PBE+U predicts that MnCoV4O12 (space group C2, No. 5) has a magnetic moment per atom of 0.1 μ_B/atom.

PBE predicts that zinc blende ZnSe (space group F-43m, No. 216) (+1% axial strain in the [111] direction) has a mean atomic volume of 24 Å³ per atom. Experimentally, unstrained ZnSe (F-43m) has a volume of 22.76 Å³/atom (diffraction).

GLLB-SC gives rhombohedral MoS2 (pressure: 1 GPa) a calculated Eg of 1.1 eV.

PBEsol predicts that HfZrTi2Se8 (space group C222) (-0.75% biaxial strain in the (010) plane) has a calculated Eg of 0.0 eV.

PBEsol gives a free-standing 2D crystal of PbO a lattice parameter a of 4.716 Å, a lattice constant b of 5.541 Å, an average nearest-neighbour interatomic distance of 2.229 Å, a thickness excluding van der Waals radii of 2.712 Å, a minimum first-shell distance around Pb of 2.229 Å and a largest Pb–ligand distance in the first coordination shell of 2.462 Å.

PBEsol gives a free-standing 2D crystal of ZrMo2O8 (uniaxially strained in-plane by +3.2%, normal to a shortest lattice vector) a calculated Eg of 3.2 eV.

PBEsol gives Sc2BiAlO6 (space group P-6m2, No. 187) a calculated Eg of 1.8 eV.

PBE gives NbNiSi (space group F-43m, No. 216) a mass per unit volume of 6.549 g cm⁻³, an average nearest-neighbour interatomic distance of 2.455 Å, a lattice parameter a of 5.670 Å and an average nearest-neighbor distance at the 4-coordinate Nb site of 2.455 Å.